{"compound": "PbGe", "space_group": "P3m1", "system": "Ag-for-Pb substitution (site 1 of 3), sublattice concentration 1/12", "method": "PBEsol", "lattice constant a [Å]": 3.891, "lattice constant c [Å]": 11.76, "mean distance from the doped site to its 13 nearest neighbours [Å]": 3.435, "change in volume per atom [%]": -2.116}
{"compound": "TaWSe4", "space_group": "C2/m", "method": "PBE+D3(BJ)", "lattice constant a [Å]": 25.93, "lattice constant b [Å]": 3.355, "lattice constant c [Å]": 5.811, "density [g/cm³]": 9.174, "mean distance to the nearest neighbour [Å]": 2.552, "β of the conventional cell [°]": 102.9, "measured": "W0.50Ta0.50Se2 (alloy, CdCl2 type, R-3m): density = 8.999 g/cm³ (powder, X-ray density)"}
{"compound": "MgNi2O4", "space_group": "I41/a", "system": "Ga-for-Mg substitution, sublattice concentration 1/4", "method": "PBE", "lattice constant a [Å]": 5.822, "lattice constant c [Å]": 8.414, "mean distance from the doped site to its 4 nearest neighbours [Å]": 1.896, "change in volume per atom [%]": -0.201}
{"compound": "alpha-WSi2", "method": "PBE", "lattice constant a [Å]": 3.231, "lattice constant c [Å]": 7.877, "measured": "a = 3.213, c = 7.83 Å (alpha, tetragonal MoSi2-type, 100 K, single crystal X-ray diffraction)"}